{"compound": "SrCuNiF₆", "space_group": "C2", "system": "(100) surface, t_film = 8.1 Å", "method": "HSE06 hybrid DFT", "calculated band gap [eV]": 4.17}
{"compound": "AuCuSeS₃", "space_group": "P2₁/m", "system": "(001) surface, t_film = 22.9 Å", "method": "MS0", "calculated band gap [eV]": 0.92}
{"compound": "SrScPt₂Zn", "space_group": "I4̄m2", "system": "(100) surface, t_film = 6.3 Å", "method": "DFT (PBEsol)", "calculated band gap [eV]": 0.00}
{"compound": "Cs₂PtH₄", "space_group": "P4₂/mnm", "system": "(100) surface, t_film = 15.2 Å", "method": "r2SCAN meta-GGA", "calculated band gap [eV]": 3.33}
{"compound": "D1a MoNi₄", "system": "(100) surface, t_film = 5.7 Å", "method": "HSE06 hybrid DFT", "calculated band gap [eV]": 0.00, "expt.": "bulk MoNi4 (I4/m): band gap = 0 eV (metallic, no gap)"}
{"compound": "SrIr₂In₂", "space_group": "I4/mmm", "system": "(100) surface, t_film = 9.0 Å", "method": "r2SCAN+SOC", "calculated band gap [eV]": 0.00}
{"compound": "ZrSnO₄", "space_group": "I4̄m2", "system": "(100) surface, t_film = 5.9 Å", "method": "HSE06 hybrid DFT", "calculated band gap [eV]": 4.13}
{"compound": "SiSe", "space_group": "Cmc2₁", "system": "2D form, 1 ML", "method": "vdW-DF-cx", "calculated band gap [eV]": 1.09}
{"compound": "Ba₂SrV₂O₈", "space_group": "R3̄m", "method": "DFT (PBEsol)", "calculated band gap [eV]": 3.69}
{"compound": "TiMoAl2", "space_group": "Imm2", "method": "HSEsol", "calculated band gap [eV]": 0.00}
{"compound": "Sr₂AgO₂Br", "space_group": "R3̄m", "system": "(112̄0) surface, t_film = 6.0 Å", "method": "HSE06 hybrid DFT", "calculated band gap [eV]": 3.14}
{"compound": "ordered Sn₀.₅Si₀.₅O₂", "space_group": "I4₁md", "method": "HSE06@PBE", "calculated band gap [eV]": 4.29}
{"compound": "RuTlF6", "space_group": "R-3m", "system": "(11-20) surface, 3.9 Å film", "method": "HISS", "calculated band gap [eV]": 4.18}
{"compound": "Ti₆Cu₄InPb₅", "space_group": "Amm2", "method": "HISS", "calculated band gap [eV]": 0.00}
{"compound": "ordered Sn₀.₂Ge₀.₈S₀.₄Se₀.₆", "space_group": "R3m", "system": "(112̄0) surface, t_film = 5.9 Å", "method": "HISS", "remark": "doubtful: the cells may differ in a second way, such as a distortion that only some of them made, so their differences needn't come from the stated change", "calculated band gap [eV]": 0.91}
{"compound": "In₆NSb₃As₂", "space_group": "Cm", "method": "r2SCAN meta-GGA", "calculated band gap [eV]": 0.00}
{"compound": "ordered TiNi₆Al₀.₅Ga₀.₅", "space_group": "I4/mmm", "method": "HSE06 hybrid DFT", "calculated band gap [eV]": 0.00}
{"compound": "MgHfAs₂", "space_group": "R3̄m", "system": "(112̄0) surface, t_film = 11.4 Å", "method": "HISS+SOC", "calculated band gap [eV]": 0.49}
{"compound": "ordered Ba₀.₈₇₅Sr₀.₁₂₅S", "space_group": "P6̄m2", "method": "LMBJ", "calculated band gap [eV]": 3.20}
{"compound": "Sr2La2MgIn3", "space_group": "R3m", "method": "r2SCAN meta-GGA", "calculated band gap [eV]": 0.00}
{"compound": "ordered Hf₀.₂₅Zr₀.₂₅Ti₀.₅NiSi", "space_group": "Cm", "method": "r2SCAN meta-GGA", "calculated band gap [eV]": 0.00}
{"compound": "Sc₅RuAu₄", "space_group": "P4/mmm", "system": "(101) surface, t_film = 12.9 Å", "method": "r2SCAN meta-GGA", "calculated band gap [eV]": 0.00}
{"compound": "Co₅Ni₂", "space_group": "C2/m", "method": "AM05", "calculated band gap [eV]": 0.00}
{"compound": "okayamalite (Ca₂B₂SiO₇)", "method": "OFR2", "calculated band gap [eV]": 5.87}